Formula & Symmetry & System & Functional & Remark & Volume [Å³ per atom] & observed \\
\hline
LuYTl$_{2}$Te$_{3}$S & Pm, #6 & - & PET-MAD-S 1.6 (machine-learned potential) & - & 32.4 & - \\
Ru$_{7}$Rh & Cmm2, #35 & - & GFN1-xTB (tight binding) & - & 14.1 & - \\
TaTe$_{4}$ & P4/mcc, #124 & - & PET-OMAD-S (machine-learned potential) & - & 28.8 & TaTe4 (P4cc): volume = 28.89 Å³/atom (diffraction) \\
MgZnGeO$_{4}$ & Imma, #74 & - & MACE-MPA-0+D3(BJ) (machine-learned potential) & - & 10.5 & - \\
PbHg2ZnTe4 & Pmm2 & - & MACE-MPA-0 (machine-learned potential) & - & 38.0 & - \\
CaPdZn & Imma, #74 & - & PBEsol & - & 18.4 & - \\
Hg$_{3}$Zn$_{4}$S$_{7}$ & I$\bar{4}$m2, #119 & - & PBEsol & - & 21.7 & - \\
ZnIrF$_{6}$ & R$\bar{3}$, #148 & - & r2SCAN & - & 12.4 & - \\
Sr$_{4}$CaS$_{5}$ & I4/mmm, #139 & - & r2SCAN & - & 26.7 & - \\
BaZn$_{3}$Si & I4mm, #107 & - & r2SCAN & doubtful: two programs disagree under PBEsol & 21.0 & - \\
B2 ZrRu & - & - & LDA & - & 16.4 & volume = 17.16 Å³/atom (diffraction) \\
α-FeSi$_{2}$ & - & +1% [001] uniaxial strain & HSE06 & - & 12.1 & unstrained FeSi2 (P4/mmm): volume = 12.88 Å³/atom (diffraction) \\
Ag$_{2}$AsOF$_{5}$ & Imm2, #44 & - & SevenNet-l3i5 (machine-learned potential) & - & 18.3 & - \\
cubic GaSb & - & - & HSE06 & - & 28.9 & - \\
CsKS & P42/mmc & - & r2SCAN & - & 40.4 & - \\
CoSnCl$_{5}$F & P1, #1 & 1 GPa & HSE06 & - & 21.4 & - \\
SnAg$_2$BeTeSe$_3$ & P1 & - & MACE-MPA-0 (machine-learned potential) & - & 26.4 & - \\
CuI & C2/m, #12 & - & PBEsol+D3(BJ)-ATM & - & 26.9 & CuI (F-43m): volume = 29.08 Å³/atom (diffraction) \\
Mg$_{4}$TaO$_{5}$ & I4/m, #87 & - & PET-OMat-S (machine-learned potential) & - & 10.3 & - \\
La$_{2}$ZnGe & Fm$\bar{3}$m, #225 & - & mBEEF & - & 25.9 & - \\
LaAg$_{2}$ & I4/mmm, #139 & - & optB88-vdW & - & 25.0 & - \\
SrCa$_{2}$N$_{2}$ & P$\bar{3}$m1, #164 & - & PBEsol & - & 18.1 & - \\
BaPdZn$_{2}$ & R$\bar{3}$m, #166 & +3.6% isotropic strain within the (0001) plane & LDA & - & 23.5 & - \\
Mg$_{3}$Ni$_{4}$Pd$_{2}$Sb$_{3}$ & Imm2, #44 & - & optB86b-vdW & - & 15.5 & - \\